Q: What does r²SCAN give for BaCr3O4 (space group Cmmm) (on the lattice of BaMn3O4)?
A: The density of electronic states g(E) within roughly 0.2 eV on either side of the Fermi level is 0.273 states/eV per atom, the spin polarization near the Fermi level is 79.19 % and the highest spin moment of any atom is 3.561 μ_B.

Q: What does GGA-PBEsol give for tetragonal Y2AuZn3 (space group P4mm, #99)?
A: The formation energy per atom is -0.36 eV per atom.

When Nb5Se4 (I4/m) is measured, the band gap is 0 eV (a metal, no gap).
Task: estimate the HISS result for Nb5Se4 (space group I4/m).
Answer: calculated electronic band gap 0.00 eV

Q: What does HSE give for LiScPdGe (space group P-43m) (-1.5% biaxial strain in the (111) plane)?
A: The calculated electronic band gap is 0.00 eV.

Task: estimate the HSE result for cubic Cd7Al (space group Fm-3m, #225).
Answer: formation energy per atom 0.05 eV per atom

Task: estimate the r²SCAN result for tetragonal Pb2Cd2SnS5 (space group I4mm, #107) (-0.5% biaxial strain parallel to (110)).
Answer: E_strain 0.575 meV atom⁻¹ and mean in-plane stress (negative in compression) -0.614 GPa

Task: estimate the PET-OMat-S (machine-learned potential) result for tetragonal FeCo2PdN (space group P4/mmm, #123).
Answer: compression modulus 198 GPa

Task: estimate the MACE-MPA-0 (machine-learned potential) result for TaCu (space group P4/nmm).
Answer: volume 15.2 Å^3/atom